DFT results

* orthorhombic In$_{3}$GaTe$_{4}$ (No. 47), uniaxial strain ∥ [010]: -1.6%: DFT (r2SCAN) unit-cell edge length a 4.377 Å, lattice parameter b 6.044 Å, unit-cell parameter c 8.745 Å, D$_{calc}$ 6.636 g/cm³, nearest-neighbor distance averaged over all atoms 3.022 Å, shortest Te nearest-neighbour distance 3.022 Å
* orthorhombic WCo$_{5}$ (No. 65), under biaxial strain of +2.4% in the (001) plane: DFT-PBEsol unit-cell edge length a 3.612 Å, lattice parameter b 10.76 Å, unit-cell parameter c 3.438 Å, D$_{calc}$ 11.89 g/cm³, nearest-neighbor distance averaged over all atoms 2.449 Å, shortest Co nearest-neighbour distance 2.427 Å
* orthorhombic Nb$_{3}$Mo$_{13}$ (No. 38), at 5 GPa: DFT (r2SCAN) unit-cell edge length a 8.912 Å, lattice parameter b 6.319 Å, unit-cell parameter c 8.934 Å, D$_{calc}$ 10.07 g/cm³, nearest-neighbor distance averaged over all atoms 2.718 Å, shortest Mo nearest-neighbour distance 2.708 Å
* tetragonal BaSrAu$_{2}$S$_{2}$F$_{2}$ (No. 99): DFT (r2SCAN) unit-cell edge length a 4.166 Å, unit-cell parameter c 9.113 Å, D$_{calc}$ 7.572 g/cm³, nearest-neighbor distance averaged over all atoms 2.604 Å
* orthorhombic MnPd$_{3}$Ag$_{4}$ (No. 71), opposite spins on successive (001) layers: DFT (r2SCAN) unit-cell edge length a 4.083 Å, lattice parameter b 3.919 Å, unit-cell parameter c 16.07 Å, D$_{calc}$ 10.41 g/cm³, nearest-neighbor distance averaged over all atoms 2.781 Å
* HfTi4N5 (I4/mmm), +2.25% uniaxial strain along [110]: DFT (r2SCAN) unit-cell edge length a 3.074 Å, unit-cell parameter c 21.46 Å, D$_{calc}$ 7.207 g/cm³, nearest-neighbor distance averaged over all atoms 2.090 Å, shortest Ti nearest-neighbour distance 2.053 Å, maximum first-shell bond length around titanium 2.267 Å
* tetragonal YCoRuGe$_{2}$ (No. 119): DFT (r2SCAN) unit-cell edge length a 4.075 Å, unit-cell parameter c 10.02 Å, D$_{calc}$ 7.865 g/cm³, nearest-neighbor distance averaged over all atoms 2.531 Å
* monoclinic MnFe$_{6}$ (No. 12): DFT-PBEsol (remark: not the ground state; doubtful) unit-cell edge length a 10.56 Å, lattice parameter b 2.412 Å, unit-cell parameter c 5.927 Å, D$_{calc}$ 9.260 g/cm³, nearest-neighbor distance averaged over all atoms 2.409 Å, lattice angle β of the conventional cell 112.1 °
* spinel CdGa$_{2}$O$_{4}$ (No. 227), at 4 GPa: hybrid DFT (HSE06) unit-cell edge length a 8.572 Å, D$_{calc}$ 6.661 g/cm³, nearest-neighbor distance averaged over all atoms 2.018 Å, average distance from the Ga site to its 6 nearest neighbors 2.000 Å; vs measured: CdGa2O4 (Fd-3m) at ambient pressure: a = 8.601 Å (diffraction); CdGa2O4 (spinel, Fd-3m) at ambient pressure: density 6.62 g/cm³ (X-ray density)
* orthorhombic Ge$_{3}$SeTe$_{2}$ (No. 59), uniaxial strain ∥ [100]: -1.2%: DFT (r2SCAN) unit-cell edge length a 4.106 Å, lattice parameter b 12.50 Å, unit-cell parameter c 5.987 Å, D$_{calc}$ 5.964 g/cm³, nearest-neighbor distance averaged over all atoms 2.764 Å, shortest Te nearest-neighbour distance 2.884 Å
* triclinic C$_{6}$H$_{2}$B$_{2}$Cl$_{2}$O$_{4}$ (No. 2), at 6 GPa: HSE06+D3 unit-cell edge length a 4.032 Å, lattice parameter b 6.384 Å, unit-cell parameter c 6.955 Å, D$_{calc}$ 2.311 g/cm³, nearest-neighbor distance averaged over all atoms 1.338 Å, shortest C nearest-neighbour distance 1.071 Å; vs measured: C6H2B2Cl2O4 (P-1): a = 4.411, b = 6.761, c = 7.515 Å (100 K, diffraction, on the paper's own axes)
* tetragonal Ag$_{3}$BiSe$_{4}$ (No. 121), under biaxial strain of -1.2% in the (001) plane: DFT (r2SCAN) unit-cell edge length a 6.031 Å, unit-cell parameter c 12.38 Å, D$_{calc}$ 6.256 g/cm³, nearest-neighbor distance averaged over all atoms 2.622 Å, shortest Se nearest-neighbour distance 2.609 Å, maximum first-shell bond length around selenium 2.711 Å
* tetragonal SrPtGa$_{2}$Ge (No. 107), at 10 GPa: DFT (r2SCAN) unit-cell edge length a 4.173 Å, unit-cell parameter c 10.64 Å, D$_{calc}$ 8.869 g/cm³, nearest-neighbor distance averaged over all atoms 2.585 Å, average distance from the Ge site to its 5 nearest neighbors 2.577 Å
* trigonal TaW$_{3}$Se$_{7}$Te (No. 156): r2SCAN+D3(BJ) unit-cell edge length a 3.358 Å, unit-cell parameter c 26.37 Å, D$_{calc}$ 9.110 g/cm³, nearest-neighbor distance averaged over all atoms 2.561 Å
* Zr2MnZn (P4/mmm), at 2.5 GPa: DFT (r2SCAN) unit-cell edge length a 4.527 Å, unit-cell parameter c 3.287 Å, D$_{calc}$ 7.464 g/cm³, nearest-neighbor distance averaged over all atoms 2.797 Å, shortest Zr nearest-neighbour distance 2.797 Å, maximum first-shell bond length around zirconium 2.797 Å
* ilmenite NiTiO$_{3}$, uniaxial strain ∥ [0001]: +2%: hybrid DFT (HSE06) unit-cell edge length a 5.004 Å, unit-cell parameter c 14.07 Å, D$_{calc}$ 5.047 g/cm³, nearest-neighbor distance averaged over all atoms 1.899 Å, shortest Ti nearest-neighbour distance 1.857 Å, maximum first-shell bond length around titanium 2.102 Å; vs measured: unstrained NiTiO3 (hexagonal, R-3): density 5 g/cm³ (298 K); unstrained NiTiO3 (ilmenite, R-3): a = 5.031, c = 13.788 Å (298 K)
* monoclinic SbAsTe$_{3}$ (No. 11): DFT (r2SCAN) unit-cell edge length a 7.254 Å, lattice parameter b 4.151 Å, unit-cell parameter c 11.10 Å, D$_{calc}$ 5.859 g/cm³, nearest-neighbor distance averaged over all atoms 2.850 Å
* trigonal HfW$_{2}$O$_{8}$ (No. 164): r2SCAN+D3(BJ) unit-cell edge length a 5.874 Å, unit-cell parameter c 5.824 Å, D$_{calc}$ 6.433 g/cm³, nearest-neighbor distance averaged over all atoms 1.799 Å
* trigonal Mg$_{8}$SSe$_{7}$ (No. 156): hybrid DFT (HSE06) unit-cell edge length a 4.196 Å, unit-cell parameter c 27.03 Å, D$_{calc}$ 3.139 g/cm³, nearest-neighbor distance averaged over all atoms 2.545 Å
* TiO (P-62m), -1.5% biaxial strain in the (0001) plane: DFT (r2SCAN) unit-cell edge length a 4.903 Å, unit-cell parameter c 2.897 Å, D$_{calc}$ 5.275 g/cm³, nearest-neighbor distance averaged over all atoms 1.992 Å, shortest Ti nearest-neighbour distance 1.944 Å, maximum first-shell bond length around titanium 2.088 Å; vs measured: unstrained TiO (P-62m): a = 4.994, c = 2.877 Å (single crystal, X-ray diffraction); unstrained TiO (phase not stated): density 4.95 g/cm³ (298 K)
* monoclinic K$_{2}$PdHg$_{2}$Cl$_{8}$ (No. 12): DFT-PBEsol unit-cell edge length a 11.14 Å, lattice parameter b 6.678 Å, unit-cell parameter c 9.675 Å, D$_{calc}$ 4.205 g/cm³, nearest-neighbor distance averaged over all atoms 2.456 Å, lattice angle β of the conventional cell 107.4 °
* La4Pt2Pd2As3P (C2), +2% biaxial strain in the (001) plane: DFT (r2SCAN) unit-cell edge length a 8.871 Å, lattice parameter b 15.36 Å, unit-cell parameter c 9.138 Å, D$_{calc}$ 8.628 g/cm³, nearest-neighbor distance averaged over all atoms 2.738 Å, shortest As nearest-neighbour distance 2.577 Å
* orthorhombic HfMoWN$_{3}$ (No. 44), at 7.5 GPa: DFT (r2SCAN) unit-cell edge length a 2.862 Å, lattice parameter b 3.880 Å, unit-cell parameter c 11.76 Å, D$_{calc}$ 12.72 g/cm³, nearest-neighbor distance averaged over all atoms 1.991 Å, shortest N nearest-neighbour distance 1.940 Å
* hexagonal Fe$_{3}$In (No. 194), parallel spins: DFT-PBEsol unit-cell edge length a 5.386 Å, unit-cell parameter c 4.225 Å, D$_{calc}$ 8.835 g/cm³, nearest-neighbor distance averaged over all atoms 2.485 Å
* rhombohedral Mg$_{3}$Pb$_{4}$S$_{7}$ (No. 166), at 3 GPa: DFT (r2SCAN) unit-cell edge length a 3.894 Å, unit-cell parameter c 69.33 Å, D$_{calc}$ 6.162 g/cm³, nearest-neighbor distance averaged over all atoms 2.767 Å, shortest S nearest-neighbour distance 2.627 Å, maximum first-shell bond length around sulfur 2.929 Å
* tetragonal ErAgTe$_{2}$ (No. 113), at 1 GPa: DFT-PBEsol unit-cell edge length a 6.849 Å, D$_{calc}$ 8.020 g/cm³, nearest-neighbor distance averaged over all atoms 2.866 Å, shortest Ag nearest-neighbour distance 2.840 Å, maximum first-shell bond length around silver 2.840 Å, dilatation ΔV/V -2.907 %; vs measured: ErAgTe2 (tetragonal, AgGdTe2 type, P-421m) at ambient pressure: density 7.6 g/cm³ (single crystal, X-ray)
* tetragonal HfZr$_{2}$Mg$_{3}$ (No. 139): DFT (r2SCAN) unit-cell edge length a 4.948 Å, unit-cell parameter c 21.07 Å, D$_{calc}$ 5.587 g/cm³, nearest-neighbor distance averaged over all atoms 3.023 Å, shortest Mg nearest-neighbour distance 3.019 Å, maximum first-shell bond length around magnesium 3.043 Å
* tetragonal Ba$_{2}$PbZr$_{2}$O$_{7}$ (No. 139), at 10 GPa: DFT (r2SCAN) unit-cell edge length a 4.100 Å, unit-cell parameter c 21.25 Å, D$_{calc}$ 7.217 g/cm³, nearest-neighbor distance averaged over all atoms 2.205 Å, average distance from the Zr site to its 6 nearest neighbors 2.057 Å
* rhombohedral Ca$_{2}$Pd$_{3}$Ga (No. 166): DFT (r2SCAN) unit-cell edge length a 5.626 Å, unit-cell parameter c 12.31 Å, D$_{calc}$ 6.928 g/cm³, nearest-neighbor distance averaged over all atoms 2.745 Å; vs measured: a = 5.633, c = 12.3 Å (Y2Rh3Ge type, single crystal, 298 K, single-crystal X-ray diffraction)
* monoclinic SnC (No. 11), at 2.5 GPa: DFT (r2SCAN) unit-cell edge length a 4.605 Å, lattice parameter b 3.110 Å, unit-cell parameter c 9.143 Å, D$_{calc}$ 6.806 g/cm³, nearest-neighbor distance averaged over all atoms 1.857 Å, d$_{avg}$ (Sn site to first-shell neighbours) 2.260 Å
* rhombohedral Al$_{5}$Ga$_{2}$P$_{6}$As (No. 160), at 3 GPa: hybrid DFT (HSE06) unit-cell edge length a 3.845 Å, unit-cell parameter c 65.92 Å, D$_{calc}$ 3.158 g/cm³, nearest-neighbor distance averaged over all atoms 2.347 Å, shortest As nearest-neighbour distance 2.385 Å, maximum first-shell bond length around arsenic 2.423 Å
* orthorhombic AuAg$_{2}$ (No. 71): DFT-PBEsol unit-cell edge length a 2.864 Å, lattice parameter b 4.073 Å, unit-cell parameter c 8.592 Å, D$_{calc}$ 13.68 g/cm³, nearest-neighbor distance averaged over all atoms 2.863 Å